At the r2SCAN level, trigonal sodium zinc arsenide NaZn4As3 [P-3m1] shows an E_form of -0.33 eV per atom.
At the r2SCAN level, orthorhombic thallium tungsten oxide TlW2O6 [Ima2] shows a maximum local magnetic moment of 0.23 μB, a net magnetization of 0.08 T, an absolute DOS spin polarization at EF of 100 % and an energy by which FM order is favored over the best competing order of 12.6 meV per magnetic atom.
According to r2SCAN, T′-phase Eu2CuO4 has an E_form of -2.48 eV per atom.
At the r2SCAN level, orthorhombic U3P2S4 [Pmmn] shows an exothermicity of the reaction with ice of 1.35 eV per molecule.
At the r2SCAN+D4 level, rhombohedral TiI2F2 [R3] shows an E_form of -2.28 eV per atom.
At the PBE level, tetragonal yttrium tungsten oxide Y2WO6 [P4_2/mnm] shows a computed direct gap Eg^dir of 2.68 eV.
According to r2SCAN+D4, CuTaTe3 [Pnma] has a crystallographic density Dx of 7.88 g/cm3, an energy above the convex hull of competing phases of 16 meV/atom and a Fermi-level density of states of 0.14 per eV per atom.
At the r2SCAN+D4 level, monoclinic lanthanum actinium molybdenum nitride LaAcMo2N6 [Pc] shows a crystallographic density Dx of 8.01 g/cm3.
At the PBE level, orthorhombic intermetallic Pr3Zn11 [Immm] (remark: 4f moments left out) shows a net magnetic moment μ of 0.00 μ_B/atom.
At the PBEsol+DMFT at 600 K, paramagnetic level, Mn3O5 [P-1] (remark: probably too wide) shows a PM-phase electronic gap within DMFT of 2.3 eV.
According to r2SCAN+rVV10, diaspore-type ScO(OH) has an atomic volume of 9.8 A^3/atom.
At the r2SCAN level, tetragonal intermetallic KGa3 [I-4m2] shows an atomic volume of 23.8 A^3/atom. When it is measured, the volume is 24.30 Å³/atom (diffraction).
According to r2SCAN, NaHoS2 [R-3m] has an E_form of -2.16 eV per atom.
At the r2SCAN+rVV10 level, cubic thallium tantalum bromide TlTaBr6 [F-43m] shows an atomic volume of 34.1 A^3/atom.
At the r2SCAN level, tetragonal intermetallic Mn2Pd2Al [I4/mmm] shows a maximum local magnetic moment of 3.89 μB, a net magnetization of 0.00 T, an absolute DOS spin polarization at EF of 0.0 % and an energy by which FM order is favored over the best competing order of -271 meV per magnetic atom.
At the r2SCAN with spin-orbit coupling in second variation level, rhombohedral potassium manganese tungsten fluoride KMnWF6 [R3] shows an orbital contribution μL to the moment of the most magnetic atom in r²SCAN of 0.007 μB.
At the r2SCAN level, PtBe2 [Fddd] shows a net magnetic moment μ of 0.00 μ_B/atom.
At the r2SCAN+U level, rhombohedral vanadium tungsten fluoride VWF6 [R-3] shows an atomic volume of 13.6 A^3/atom.
According to PBE, GdIr4B4 [P42/n] has an atomic volume of 12.9 A^3/atom.
According to r2SCAN+U, cubic thallium thorium uranium oxide Tl2ThUO6 [Fm-3m] has a net magnetic moment μ of 0.00 μ_B/atom.
According to r2SCAN+rVV10, Ca5Pb3 [P63/mcm] has a net magnetic moment μ of 0.00 μ_B/atom.
At the r2SCAN+U level, tetragonal potassium scandium chromium fluoride K4ScCr2F12 [I4_1] shows a crystallographic density Dx of 3.11 g/cm3.
At the HSE06 level, β-GaO(OH) shows a computed direct gap Eg^dir of 5.20 eV, a crystallographic density Dx of 5.39 g/cm3 and an energy above the convex hull of competing phases of 20 meV/atom. Measurements on GaO(OH) (orthorhombic, Pnma) find a density of 5.2 g/cm³. Measurements on GaO(OH) (Pnma) find a band gap of 4.9 eV (nanostructure, UV-vis absorption).
According to PBE, Ba2GeS4 [Ama2] has a computed direct gap Eg^dir of 2.71 eV.
At the r2SCAN level, rhombohedral barium magnesium selenide BaMgSe2 [R-3m] shows a net magnetic moment μ of 0.00 μ_B/atom.
At the r2SCAN level, tetragonal intermetallic YbGa [I4/mmm] shows a net magnetic moment μ of 0.00 μ_B/atom.
According to RPBE against the same mixture, orthorhombic AlOF [Pmmn] (compare: mixture) has a RPBE reaction energy for formation from the competing phases of 21 meV/atom.
At the r2SCAN level, monoclinic copper manganese fluoride CuMn2F6 [C2] shows a crystallographic density Dx of 4.33 g/cm3, an energy above the convex hull of competing phases of 21 meV/atom and a cohesive energy of the solid of 4.26 eV per atom.
At the evGW0 from PBE level, Li2PdO2 [Immm] shows an Eg^dir (evGW₀) of 3.86 eV.
At the r2SCAN level, monoclinic silver iron aluminum selenide Ag5Fe3Al2Se10 [Pm] shows a maximum local magnetic moment of 3.49 μB, a net magnetization of 0.00 T and an energy by which FM order is favored over the best competing order of -369 meV per magnetic atom.
According to HSE06, tetragonal La3LuO4Cl4 [I4mm] has an atomic volume of 18.9 A^3/atom.
According to PBEsol+DMFT at 600 K, paramagnetic, tetragonal MnB2O4 [I422] (double counting: following, kelvin: 600) has a PM-phase electronic gap within DMFT of 6.6 eV, a largest long-lived local moment along one axis in paramagnetic DMFT of 4.9 μB and a largest DMFT instantaneous on-site magnetic moment (z component) of 4.91 μB.